First-principles data

Calculations on ScPdCoIn (space group F-43m, cubic) with DFT-PBEsol yield a theoretical band gap of 0.00 eV.
With OFR2, we obtain for K3Ag3Sb2 (space group R-3m, rhombohedral) a theoretical band gap of 1.22 eV.
Calculations on PbCdSe2 (space group P3m1, trigonal) with HISS yield a theoretical band gap of 1.51 eV.
Calculations on Hf2Ta3N4 (space group P-3m1, trigonal) with DFT-PBEsol yield a theoretical band gap of 0.00 eV.
With TPSSh, we obtain for CaMgAsH (space group P4/nmm) a theoretical band gap of 1.33 eV.
With MS0, we obtain for Ca2AgAuO4 (space group C2/m, monoclinic) a theoretical band gap of 1.38 eV.
With HSE12, we obtain for NaLi2As (space group Fm-3m, cubic) (cell parameters taken from NaLi2Sb) a theoretical band gap of 1.58 eV.
Calculations on Ta2W3Ti2 (space group R-3m) (on the lattice of Ta2W3Mo2) with DFT-HSE06 yield a theoretical band gap of 0.00 eV.
Calculations on Pb5Se3Te2 (space group C2/m, monoclinic) with DFT-HSE06 yield a theoretical band gap of 0.94 eV.
With DFT-HSE06, we obtain for SrSiN2 (space group Cmce, orthorhombic) (cell parameters taken from BaSiN2) a theoretical band gap of 3.28 eV. As measured, unstrained SrSiN2 (P21/c) has a band gap of 4.2 eV (powder, diffuse reflectance).
With BEEF-vdW, we obtain for Hf4SiC2S (space group P-6m2) a theoretical band gap of 0.00 eV.
With r²SCANh, we obtain for 3R-InSe ((0001)-plane biaxial strain: +2.4%, cell clamped out of plane) a theoretical band gap of 0.86 eV. In the lab, unstrained InSe (γ, R3m) shows a band gap of 1.25 eV (single crystal, 298 K, PL peak energy, exfoliated multilayer flake about 20 nm thick, photoluminescence).
With DFT-PBEsol, we obtain for Cu2Sc2STe3 (space group C2, monoclinic) (+0.5% isotropic strain within the (100) plane) a theoretical band gap of 0.00 eV.
With CAM-B3LYP, we obtain for RbAuF6 (space group R-3m) (on the lattice of CsAuF6) a theoretical band gap of 8.06 eV.
Calculations on In2Ga2As3Sb (space group Cmm2, orthorhombic) with DFT-PBEsol yield a theoretical band gap of 0.00 eV.
With DD-RSH-CAM, we obtain for Ta2O5 (space group Cmmm, orthorhombic) (+1.6% isotropic strain within the (010) plane) a theoretical band gap of 4.37 eV. In the lab, unstrained Ta2O5 (phase not stated) shows a band gap of 3.9 eV.